First-principles data

B3 ZnO was studied in rSCAN, where its computed lowest direct bandgap equals 1.152 eV. Measurements on it find a band gap of 3.27 eV (zinc blende).
BaSrTi₂O₆ (Pm) was studied in PET-OMAD-S (machine-learned potential), where its mean atomic volume equals 12 Å3/atom.
MgZr₂TiBi₂ (Immm) (-1% biaxial strain in the (001) plane) was studied in PBE, where its mean atomic volume equals 23 Å3/atom.
kappa-Al₂O₃ (+4.5% shear strain between [001] and [010]) was studied in PBE, where its hole effective mass (harmonic mean over directions) equals 4.195 mₑ, its energy relative to the unstrained structure equals 5.796 meV/atom and its σ_shear equals 4.409 GPa.
Within PBE+D3(BJ), NbO₂ (P6₃/mmc) is found to have a mean atomic volume of 12 Å3/atom. In experiments on NbO2 (I41/a), the volume is 11.71 Å³/atom (diffraction).
Within PET-OMat-S (machine-learned potential), FeSe (P6₃/mmc) (at 3 GPa) is found to have a mean atomic volume of 14 Å3/atom. In the lab, FeSe (P4/nmm) at ambient pressure shows a volume of 19.66 Å³/atom (295 K, diffraction).
A nanosheet of SnPtS₄ was studied in TPSS, where its ionisation energy equals 6.2 eV.
LaB₁₂Pb (P4/mmm) was studied in PBE, where its DOS near E_F (about ±0.4 eV) equals 0.081 states/eV per atom.